First-principles data

Calculations on FeB-type TiSi (space group Pnma) with DFT (PBE) yield a density of states within about 0.4 eV of the Fermi level of 0.396 states/eV per atom.
Calculations on the Pd_{Rh} defect in Rh-Co-Al compound RhCoAl2 (space group P4/mmm, no. 123) (doped with 25% palladium) with TPSS yield a density of states within about 0.4 eV of the Fermi level of 0.341 states/eV per atom, a spin polarisation near the Fermi level of 32.98 %, a net spin moment of the cell of 1.875 μB and a largest spin moment on one atom of 0.548 μB.
Calculations on CuPt-ordered GaP0.5As0.5(11-20) surface (4.0 Å thick) with HSE06@PBE yield a calculated band gap of 2.4 eV. Experimentally, bulk GaP0.5As0.5 (alloy, F-43m) has a band gap of 2.0 eV (300 K).
With PBEsol+D3, we obtain for ordered Sn0.5Si0.5O2 (space group Cmmm, no. 65) (remark: doubtful: it includes the strain energy of another functional's geometry) an energy of formation of -2.2 eV per atom.
Calculations on the (11-20) surface plane of GaAlO3 (gallium aluminum oxide) (space group R-3, no. 148) (9.8 Å thick) with HSE06@PBE yield a calculated smallest direct gap of 4.080 eV. Experiment gives GaAlO3 (alloy, R-3c) a band gap of 6.45 eV (film, XPS energy-loss onset).
With DFT (PBEsol), we obtain for CoNiB2 (space group Amm2) a density of states within about 0.2 eV of the Fermi level of 0.513 states/eV per atom, a mean Fermi velocity of 3.386 10⁵ m/s, a shear modulus (Hill average) of 139.5 GPa, a Young's modulus (Hill average) of 362.8 GPa, a Poisson's ratio (Hill average) of 0.301 and a longitudinal speed of sound in a polycrystal of 8.076 km/s.
With DFT (PBEsol), we obtain for the (11-20) surface of RuIr (space group P-6m2) (9.5 Å film) a work function of 4.8 eV.
With PBE+D3(BJ), we obtain for a two-dimensional (2D) nanosheet of Mo2ReS3Se3 (space group Cm, no. 8) (thickness 1 layer) (remark: doubtful: the cells may differ in a second way, such as a distortion that only some of them made, so their differences needn't come from the stated change) a density of states within about 0.2 eV of the Fermi level of 0.490 states/eV per atom.
Calculations on AlInN2 (space group P-4m2) with DFT (PBEsol) yield a volume of 13 Å³ per atom.
With DFT (PBEsol), we obtain for a thin (110)-oriented layer of Li-Al compound LiAl (thickness of about 11 Å, with substitution of the outermost Li by Cd) a work function of 3.9 eV.
With PBE+D3(BJ), we obtain for the Nb_{Mo} defect (site 4 of 4) in ordered MoS0.25Se1.75 (space group P3m1, no. 156) (doped with 8.33% niobium) a calculated widest gap near the Fermi level of 0.320 eV and a calculated gap between filled and empty levels of 0.000 eV.
With rVV10, we obtain for tetragonal BiOBr (space group P4/nmm) an energy of formation of -1.4 eV per atom. In the lab, it shows a formation enthalpy of -297 kJ/mol, or -1.03 eV/atom.
With DFT (LDA), we obtain for PbZnO2 (lead zinc oxide) (space group P4mm, no. 99) (remark: doubtful: it relaxed to a cell whose proportions differ from the given one's by over 8%) a mean electron mass of 0.58 electron masses.
With rev-vdW-DF2, we obtain for a sheet of B2CTe (space group P3m1) (2 layers) a calculated band gap of 0.0 eV.
With DFT (PBEsol), we obtain for the Cd_{Au} defect in Au-Cu-Al compound AuCuAl2 (space group P21/m, no. 11) (sublattice concentration 1/8) a lattice constant a of 6.256 Å, a lattice constant b of 3.119 Å, a lattice constant c of 6.352 Å, a mean distance from the doped site to its 11 nearest neighbours of 2.832 Å and a change in volume per atom of 0.626 %.
With WC, we obtain for the (110) surface plane of TiPdSi (titanium palladium silicide) (space group F-43m, no. 216) (8.2 Å thick) an ionization potential of 3.9 eV.